Simulation summary

MgCd₃Zn₂Te₆ in P3m1 was studied in DFT-PBEsol (remark: without LO-TO splitting), where its top optical phonon equals 274 cm⁻¹.

C₄H₈I₄Sn in P4̄2₁c (at a pressure of 3 GPa) was studied in HSE06+D3(BJ), where its volume equals 15.5 Å³ per atom. Experimentally, C4H8I4Sn (P-421c) at ambient pressure has a volume of 19.25 Å³/atom (298 K, diffraction).

BaPdBi₂ in Cmcm was studied in hybrid DFT (HSE06), where its volume equals 30.8 Å³ per atom.

BaSr₂Mg₃O₆ in C2 (+4.5% shear, axes [100] and [010]) was studied in DFT (r2SCAN), where its mean electron mass equals 0.43 electron masses.